Computed values

Calculations on manganese sulfide (I-4m2, #119) with LDA yield a mean atomic volume of 17 A^3/atom. In the lab, MnS (F-43m) shows a volume of 21.95 Å³/atom (diffraction).
Calculations on C2H6P10S2 (P-1) with HSE06+D3(BJ) yield a mean atomic volume of 14 A^3/atom.
With PET-MAD-S 1.6 (machine-learned potential), we obtain for Zr6GeSb2 (P-62m, #189) (P-62m-ordered, unlike-pair fraction 50%) a mean atomic volume of 22 A^3/atom.
With PET-OMAD-S (machine-learned potential), we obtain for Ag2In2Te3Se (Pc, #7) a mean atomic volume of 32 A^3/atom.